Calculated properties

r2SCAN+rVV10 predicts that I6LiNa2Rb3 in C2/m, No. 12 has a volume per atom of 38.9 A^3/atom. r2SCAN predicts that Al4Ge11Y10 in C2/m, No. 12 has a volume per atom of 21.4 A^3/atom. r2SCAN gives β-magnesium arsenide in P-3m1, No. 164 a volume per atom of 21.2 A^3/atom. Measurements on Mg3As2 (Pn-3m) find a volume of 22.70 Å³/atom (diffraction). r2SCAN+rVV10 predicts that Br5Ca4P in C2/m, No. 12 has a volume per atom of 29.9 A^3/atom. r2SCAN predicts that As4Ni2Pd2Ti3 in Pm, No. 6 has a volume per atom of 15.7 A^3/atom. r2SCAN predicts that Au2Ge2La in P4/nmm, No. 129 has a volume per atom of 21.1 A^3/atom. r2SCAN+U gives F6MnSnTl2 in R-3, No. 148 a volume per atom of 17.4 A^3/atom. r2SCAN gives NaO8Sb2Ta in Cmmm, No. 65 a volume per atom of 11.9 A^3/atom. r2SCAN+rVV10 predicts that CsAt in Pm-3m has a volume per atom of 50.0 A^3/atom. r2SCAN predicts that CoNbNi in Cmcm, No. 63 has a volume per atom of 13.0 A^3/atom. r2SCAN gives F5GeRb in P4/mmm, No. 123 a volume per atom of 16.8 A^3/atom. r2SCAN gives Fe5Ti4Zn in P4/mmm, No. 123 a volume per atom of 13.5 A^3/atom. r2SCAN predicts that Mo5V4W in P4/mmm, No. 123 has a volume per atom of 14.6 A^3/atom. r2SCAN+rVV10 gives HIRa in P4/nmm, No. 129 a volume per atom of 30.8 A^3/atom. r2SCAN gives CuFePt6 in Fm-3m, No. 225 a volume per atom of 14.5 A^3/atom. r2SCAN gives AlNbTa14 in Cmmm, No. 65 a volume per atom of 17.9 A^3/atom. r2SCAN+rVV10 gives AgCaCl4Rb in P2_1/m, No. 11 a volume per atom of 27.6 A^3/atom. r2SCAN predicts that Pd6PtSc2 in Fmmm, No. 69 has a volume per atom of 15.8 A^3/atom. r2SCAN+rVV10 predicts that AgCsS in Cmcm, No. 63 has a volume per atom of 32.1 A^3/atom. r2SCAN+rVV10 gives AsLiNaRb in R3m, No. 160 a volume per atom of 29.9 A^3/atom. r2SCAN predicts that Cu4La7O24Sn4Sr in Pm, No. 6 has a volume per atom of 12.9 A^3/atom. r2SCAN predicts that Co12Ni17 in I-43m has a volume per atom of 10.8 A^3/atom. r2SCAN gives Ti3Mn5B2 in P4/mbm a volume per atom of 11.9 A^3/atom. r2SCAN+U predicts that CrF3Tl in P4/mbm, No. 127 has a volume per atom of 15.4 A^3/atom. r2SCAN gives AlMg5Sc2 in Amm2, No. 38 a volume per atom of 21.6 A^3/atom. r2SCAN predicts that Zr5CP3 in P63/mcm has a volume per atom of 16.3 A^3/atom. r2SCAN+U predicts that Rb2AgCeBr6 in P21/c has a volume per atom of 35.4 A^3/atom. r2SCAN gives CaCo2Ge2 in P4/nmm, No. 129 a volume per atom of 16.1 A^3/atom. r2SCAN+rVV10 predicts that Cl6NpRbTl2 in R3, No. 146 has a volume per atom of 34.0 A^3/atom. r2SCAN+rVV10 gives AuIn2LiSe4 in I-42m, No. 121 a volume per atom of 26.3 A^3/atom. r2SCAN gives Ni9Pd2Pt in P4/mmm, No. 123 a volume per atom of 11.8 A^3/atom. r2SCAN+U+rVV10 predicts that Br4LiMn in P-1, No. 2 has a volume per atom of 25.4 A^3/atom.